With MACE-MPA-0 (machine-learned potential), we obtain for post-aragonite SrCO3 (Pmmn) a volume of 12 Å³/atom. In experiments on SrCO3 (Pnma), the volume is 12.76 Å³/atom (diffraction). Calculations on BiSb3S3Te3 (Imm2) (at 2 GPa) with r2SCAN yield a volume of 27 Å³/atom. With PET-OMat-S (machine-learned potential), we obtain for Co6VSi4 (P-6m2) a volume of 12 Å³/atom. Calculations on eta-AuSn4 (Ccce) with PET-MAD-S 1.6 (machine-learned potential) yield a volume of 26 Å³/atom. Experimentally, AuSn4 (Aea2) has a volume of 24.84 Å³/atom (diffraction). With PBEsol, we obtain for Cd6S5Se (R3m) a volume of 25 Å³/atom. Calculations on Au3Hg4 (I4/mmm) with r2SCAN yield a volume of 21 Å³/atom. Calculations on AgYTe2 (I-42d) with HSE06 yield a volume of 37 Å³/atom. Calculations on MgCd2WN4 (I-42m) with PET-MAD-S 1.6 (machine-learned potential) yield a volume of 15 Å³/atom.